{"formula": "As2 Sb1 Zn1", "sg": "Cm", "xc": "HISS", "theoretical band-gap energy [eV]": 0.00}
{"formula": "Ag2 I4 In1 Tl1", "sg": "P2/m", "case": "on the lattice of Na2TlInI4", "xc": "DFT-HSE06", "theoretical band-gap energy [eV]": 2.54}
{"formula": "Dy1 O4 V1", "sg": "I41/amd", "xc": "DFT-HSE06", "theoretical band-gap energy [eV]": 4.04, "lab value": "band gap = 3.65 eV (powder, diffuse reflectance)"}
{"formula": "As1 Ca3 In1 O3", "sg": "P63/mmc", "xc": "DD-RSH-CAM", "theoretical band-gap energy [eV]": 0.98}
{"formula": "Hg1 In4 Se1 Te2", "sg": "P2/m", "case": "at 2 GPa", "xc": "DFT-HSE06", "theoretical band-gap energy [eV]": 0.00}
{"formula": "Ga1 Li3", "sg": "Fm-3m", "xc": "DFT-HSE06", "theoretical band-gap energy [eV]": 0.00}
{"formula": "wurtzite CdSe", "case": "-1% biaxial strain in the (11-20) plane", "xc": "DFT-PBEsol", "theoretical band-gap energy [eV]": 0.54, "lab value": "unstrained CdSe (P63mc): band gap = 1.74 eV (300 K)"}
{"formula": "B4 MgO", "xc": "DFT-HSE06", "theoretical band-gap energy [eV]": 5.17, "lab value": "MgO (rock salt, Fm-3m): band gap = 7.83 eV"}
{"formula": "In6 S1 Te5", "sg": "Cm", "xc": "evGW@r2SCAN", "theoretical band-gap energy [eV]": 1.29}
{"formula": "Al2 As2 Cs2 S1", "sg": "C2/m", "case": "at 4 GPa", "xc": "WC", "theoretical band-gap energy [eV]": 1.45}
{"formula": "As1 Ca1 Ge1 Pd2", "sg": "Fmm2", "xc": "rVV10", "theoretical band-gap energy [eV]": 0.00}
{"formula": "Fe1 P1 Te1", "sg": "P21/c", "case": "on the lattice of FeAsTe", "xc": "MS0", "theoretical band-gap energy [eV]": 1.26}